TiPtSi [F-43m]
functional: DFT (r2SCAN)
volume per atom: 16.9 Å^3/atom

S [P3121, No. 152], +1.5% biaxial strain in the (0001) plane
functional: PET-OMAD-S+D3(BJ) (machine-learned potential)
remark: doubtful: it relaxed to a cell whose proportions differ from the given one's by over 8%
energy difference ΔE with respect to the unstrained lattice: 0.910 meV atom⁻¹
mean in-plane normal stress in the tension-positive convention: 0.410 GPa

Ga4TeSe2S [Cm, No. 8], -1.2% biaxial strain in the (001) plane
functional: DFT (PBEsol)
computed lowest direct bandgap: 0.810 eV

CoAgTe4 [P2/m, No. 10], +1.5% biaxial strain in the (001) plane, other dimensions held
functional: rev-vdW-DF2
avg. NN distance rNN: 2.609 Å
shortest Co–neighbor distance in the first coordination shell: 2.545 Å
longest Co–neighbour distance in the first coordination sphere: 2.607 Å

W3MoS4Te4 [Pm, No. 6], +1% uniaxial strain along [010]
functional: PBE+D3(BJ)
volume per atom: 21.4 Å^3/atom

cubic BaTiO3
functional: rigid-ion Morse (force field)
volume per atom: 12.8 Å^3/atom
measured: volume 13.14 Å³/atom (298 K, diffraction)

Pt10Tl2AsP [Pmmm, No. 47], -2.4% uniaxial strain along [100]
functional: DFT (PBEsol)
density of electronic states g(E) within roughly 0.4 eV on either side of the Fermi level: 0.257 states/eV per atom
energy difference ΔE with respect to the unstrained lattice: 3.948 meV atom⁻¹
uniaxial stress (tension positive): -2.787 GPa

HfN [P63/mmc, No. 194], -3% biaxial strain in the (0001) plane, other dimensions held
functional: DFT (PBE)
avg. NN distance rNN: 2.227 Å
shortest Hf–neighbor distance in the first coordination shell: 2.227 Å
longest Hf–neighbour distance in the first coordination sphere: 2.227 Å

HfZr2GeSe8 [Pmm2]
functional: DFT (r2SCAN)
remark: doubtful: it includes the strain energy of another functional's geometry
ΔEf: -1.07 eV/atom

Ge2Ga2Se5 [P-3m1, No. 164]
functional: rev-vdW-DF2
theoretical density: 5.685 g/cm³
avg. NN distance rNN: 2.646 Å
a: 3.825 Å
lattice parameter c: 15.66 Å
Se-site bond distance averaged over the first neighbor shell: 2.722 Å

Pb2MnZnO4 [P4/mmm, No. 123]
functional: DFT (PBE)
remark: not the ground state
magnetic moment per atom: 0.00 μ_B/atom

MgCdZnO3 [P3m1, No. 156], -2% biaxial strain in the (0001) plane
functional: PET-OMat-S (machine-learned potential)
energy difference ΔE with respect to the unstrained lattice: 7.874 meV atom⁻¹
mean in-plane normal stress in the tension-positive convention: -5.844 GPa

SnGeSSe [R3m, No. 160]
functional: MACE-MPA-0 (machine-learned potential)
frequency of the lowest Γ-point optical mode (negative values denote imaginary frequencies): 64.82 1/cm

cubic BaSnO3 [Pm-3m, No. 221]
functional: PBE+D3(BJ)
remark: doubtful: it includes the strain energy of another functional's geometry
ΔEf: -2.21 eV/atom

LaAu [Cmcm, No. 63], at 0.5 GPa
functional: DFT (PBEsol)
frequency of the lowest Γ-point optical mode (negative values denote imaginary frequencies): 60.02 1/cm

In2AlBN4 [Cm, No. 8]
functional: PET-MAD-S 1.6 (machine-learned potential)
ΔEf: -0.39 eV/atom

MgY2Te4 [P-6m2, No. 187], +1% biaxial strain in the (0001) plane
functional: MACE-MPA-0 (machine-learned potential)
volume per atom: 41.6 Å^3/atom

InTe [Fm-3m]
functional: DFT (PBEsol)
volume per atom: 29.2 Å^3/atom
measured: volume 29.22 Å³/atom (diffraction)

Sc2GaAlO6 [P-6m2, No. 187]
functional: DFT (PBEsol)
remark: without LO-TO splitting
highest phonon wavenumber at q = 0 (without LO–TO splitting): 751 1/cm

Cu3Mn3BiSb2 [P3m1, No. 156]
functional: SevenNet-0 (machine-learned potential)
ΔEf: 0.12 eV/atom

ScIn2AlO6 [R3, No. 146]
functional: SevenNet-l3i5 (machine-learned potential)
volume per atom: 11.7 Å^3/atom

Mo2SSe3, sheet
functional: GLLB-SC
computed lowest direct bandgap: 2.027 eV

PbAl2ZrO6 [P4/mmm, No. 123]
functional: MACE-MPA-0+D3(BJ) (machine-learned potential)
Hill-averaged shear modulus GH: 120.4 GPa
Hill Young's modulus EH: 295.2 GPa
elastic stiffness constant C11: 315.7 GPa
elastic stiffness constant C12: 130.5 GPa
elastic stiffness constant C13: 105.9 GPa
elastic stiffness constant C33: 303.3 GPa

Sn3N4 [P63/m, No. 176], at 20 GPa, started as P63/m
functional: DFT (PBEsol)
volume per atom: 14.5 Å^3/atom

B-Ta2O5
functional: DFT (r2SCAN)
computed Eg: 3.61 eV
measured: Ta2O5 (phase not stated): band gap 4.0 eV (approximate)

zinc-blende GaN [F-43m, No. 216], at 10 GPa
functional: DFT-LDA
volume per atom: 10.6 Å^3/atom
measured: GaN (P63mc) at ambient pressure: volume 11.52 Å³/atom (diffraction)

wurtzite GaAs [P63mc]
functional: DFT (r2SCAN)
theoretical density: 5.279 g/cm³
avg. NN distance rNN: 2.451 Å
a: 3.993 Å
lattice parameter c: 6.589 Å
d_min(Ga–any atom): 2.451 Å
measured: a = 3.989, c = 6.564 Å (powder); GaAs (F-43m): density 5.31 g/cm³ (crystalline)

CaHI [P63/mmc, No. 194]
functional: GW (G₀W₀@PBE)
computed lowest direct bandgap: 5.085 eV

WSTe [P-3m1, No. 164]
functional: SevenNet-0+D3(BJ) (machine-learned potential)
volume per atom: 20.3 Å^3/atom

Hf3Co3GeSi2 [P-6, No. 174], on the lattice of Ti3Co3GeSi2
functional: AM05
density of electronic states g(E) within roughly 0.2 eV on either side of the Fermi level: 0.600 states/eV per atom

α-quartz SiO2 [P3221, No. 154]
functional: SCAN
computed lowest direct bandgap: 6.682 eV
measured: SiO2 (P42/mnm): optical gap 8.75 eV (single crystal, 290 K, optical absorption threshold)

W, +0.75% biaxial strain in the (110) plane
functional: DFT (PBE)
theoretical density: 18.78 g/cm³
avg. NN distance rNN: 2.751 Å
shortest W–neighbor distance in the first coordination shell: 2.751 Å
longest W–neighbour distance in the first coordination sphere: 2.777 Å
lattice strain perpendicular to the (110) planes: -0.652 %
measured: unstrained W (A2, Im-3m): density 19.35 g/cm³